First-principles data

PBEsol predicts that BAl2N3 (P3m1) (at 6 GPa) has a cell length a of 2.913 Å, a c-axis length of 7.153 Å, a D_calc of 3.374 g/cm^3, a mean nearest-neighbour distance of 1.709 Å, a distance from nitrogen to the closest atom in its first coordination shell of 1.513 Å and a maximum first-shell N–neighbour separation r_max of 1.870 Å.
LDA gives paraelectric LiNbO3 a cell length a of 5.120 Å, a c-axis length of 13.55 Å, a D_calc of 4.790 g/cm^3 and a mean nearest-neighbour distance of 1.930 Å. In the lab, it shows a = 5.138, c = 13.499 Å (diffraction). In the lab, LiNbO3 (trigonal 3m, R3c) shows a density of 4.64 g/cm³ (single crystal).
PBE gives Sc4InN5 (Immm) (+0.8% biaxial strain in the (010) plane) a cell length a of 3.248 Å, a lattice constant b of 4.522 Å, a c-axis length of 16.17 Å, a D_calc of 5.099 g/cm^3, a mean nearest-neighbour distance of 2.248 Å and a distance from scandium to the closest atom in its first coordination shell of 2.227 Å.
PBE gives Pr2Co2SiS8 (Cmc21) a cell length a of 17.55 Å, a lattice constant b of 5.663 Å and a c-axis length of 10.71 Å.
r2SCAN gives RuCu2Al6 (I4/mmm) (at 3 GPa) a cell length a of 4.028 Å, a c-axis length of 17.43 Å, a D_calc of 4.582 g/cm^3, a mean nearest-neighbour distance of 2.474 Å, a distance from aluminum to the closest atom in its first coordination shell of 2.452 Å and a maximum first-shell Al–neighbour separation r_max of 2.507 Å.
PBE predicts that kappa-Al2O3 has a cell length a of 4.885 Å, a lattice constant b of 8.397 Å, a c-axis length of 9.029 Å, a D_calc of 3.658 g/cm^3, a mean nearest-neighbour distance of 1.814 Å and a minimum distance from Al to any other atom of 1.758 Å. Measurements on it find a = 4.834, b = 8.31, c = 8.935 Å (diffraction, on the paper's own axes) and a density of 3.72 g/cm³ (κ).
PBE+D3(BJ) predicts that Sb2Te3 (R-3m) (6 GPa) has a cell length a of 4.128 Å, a c-axis length of 28.82 Å, a D_calc of 7.338 g/cm^3, a mean nearest-neighbour distance of 2.967 Å, a distance from antimony to the closest atom in its first coordination shell of 2.944 Å and a maximum first-shell Sb–neighbour separation r_max of 3.061 Å. Experimentally, Sb2Te3 (R-3m) at ambient pressure has a = 4.26 Å and a density of 6.5 g/cm³ (300 K).
PBEsol predicts that hafnium vanadium oxide (HfVO4) (Pc) ((010) biaxial strain, ε = -0.75%) has a cell length a of 4.857 Å, a lattice constant b of 4.898 Å, a c-axis length of 5.259 Å, a D_calc of 7.841 g/cm^3, a mean nearest-neighbour distance of 1.890 Å and a distance from hafnium to the closest atom in its first coordination shell of 2.037 Å.
PBEsol gives In2AsP (P-4m2) (-1.2% biaxial strain in the (001) plane) a cell length a of 4.179 Å, a c-axis length of 6.057 Å, a D_calc of 5.267 g/cm^3, a mean nearest-neighbour distance of 2.566 Å, a distance from indium to the closest atom in its first coordination shell of 2.552 Å and a maximum first-shell In–neighbour separation r_max of 2.610 Å.
PBE gives TaWMo intermetallic (Fmm2) ((001) biaxial strain, ε = +3%) a cell length a of 3.308 Å, a lattice constant b of 4.726 Å, a c-axis length of 13.19 Å, a D_calc of 14.85 g/cm^3, a mean nearest-neighbour distance of 2.720 Å and a distance from tungsten to the closest atom in its first coordination shell of 2.694 Å.
PBE+U gives Eu3ReB7 (Cmcm) a cell length a of 3.508 Å, a lattice constant b of 16.66 Å and a c-axis length of 9.692 Å.
PBEsol predicts that CoPtCu (P3m1) has a cell length a of 2.636 Å, a c-axis length of 6.277 Å, a D_calc of 13.96 g/cm^3 and a mean nearest-neighbour distance of 2.525 Å.
PBE predicts that NbWMo2 intermetallic (P2/m) ((001) biaxial strain, ε = -2%) has a cell length a of 2.716 Å, a lattice constant b of 4.417 Å, a c-axis length of 5.420 Å, a D_calc of 12.11 g/cm^3, a mean nearest-neighbour distance of 2.716 Å and a distance from niobium to the closest atom in its first coordination shell of 2.716 Å.
PBE predicts that rhenium boride (Re3B) (Cmcm) has a cell length a of 2.903 Å, a lattice constant b of 9.395 Å, a c-axis length of 7.344 Å, a D_calc of 18.88 g/cm^3 and a mean nearest-neighbour distance of 2.234 Å. In the lab, it shows a = 2.89, b = 9.313, c = 7.258 Å (diffraction, on the paper's own axes) and a density of 19.4 g/cm³.
PBEsol gives magnesium indium aluminum oxide (Mg2InAl3O8) (Cm) ((100) biaxial strain, ε = -0.8%) a cell length a of 16.87 Å, a lattice constant b of 3.150 Å, a c-axis length of 5.492 Å, a D_calc of 4.265 g/cm^3, a mean nearest-neighbour distance of 1.905 Å and a distance from aluminum to the closest atom in its first coordination shell of 1.811 Å.
r2SCAN predicts that NiAs-type PdSb (initial structure: P63/mmc) has a cell length a of 4.109 Å, a c-axis length of 5.646 Å, a D_calc of 9.182 g/cm^3, a mean nearest-neighbour distance of 2.760 Å and a minimum distance from Pd to any other atom of 2.760 Å. Experiment gives it a = 4.078, c = 5.592 Å (B8_1 (NiAs type)) and a density of 9.37 g/cm³ (sudburyite, directly measured).